WC predicts that tetragonal Al₄PAs₂Sb in I4̄2m has a volume of 24.1 Å³/atom. r²SCAN0 predicts that rhombohedral Cs₂Ge₂O₃ in R3̄m has a volume of 23.3 Å³/atom. SCAN+rVV10 predicts that In5GaSb6 in P-4m2 has a volume of 33.5 Å³/atom. r²SCAN predicts that TiSi2-type TiGe₂ (biaxially strained by +1% in the (001) plane) has a volume of 16.1 Å³/atom. Experimentally, unstrained TiGe2 (Fddd) has a volume of 15.97 Å³/atom (diffraction). PBEsol+SOC predicts that tetragonal Nb₂Ga in I4/mmm has a volume of 16.7 Å³/atom. HSE12s predicts that IrGe2 in Pnnm has a volume of 16.9 Å³/atom. AM05 gives 2H delafossite YCuO₂ a volume of 15.2 Å³/atom. r²SCAN predicts that cubic LiAgSe in F4̄3m has a volume of 20.0 Å³/atom. LDA gives tetragonal BiSbOS₂ in P4/nmm (biaxially strained by +3% in the (001) plane) a volume of 20.8 Å³/atom. GGA-PBEsol gives orthorhombic HgSnSe in Cmme (at a pressure of 6 GPa) a volume of 23.0 Å³/atom. HSE06 gives orthorhombic Sc₂YN₃ in Cmcm a volume of 12.5 Å³/atom. GAM predicts that cubic Mg₃HgS₄ in P4̄3m (at a pressure of 1 GPa) has a volume of 23.6 Å³/atom.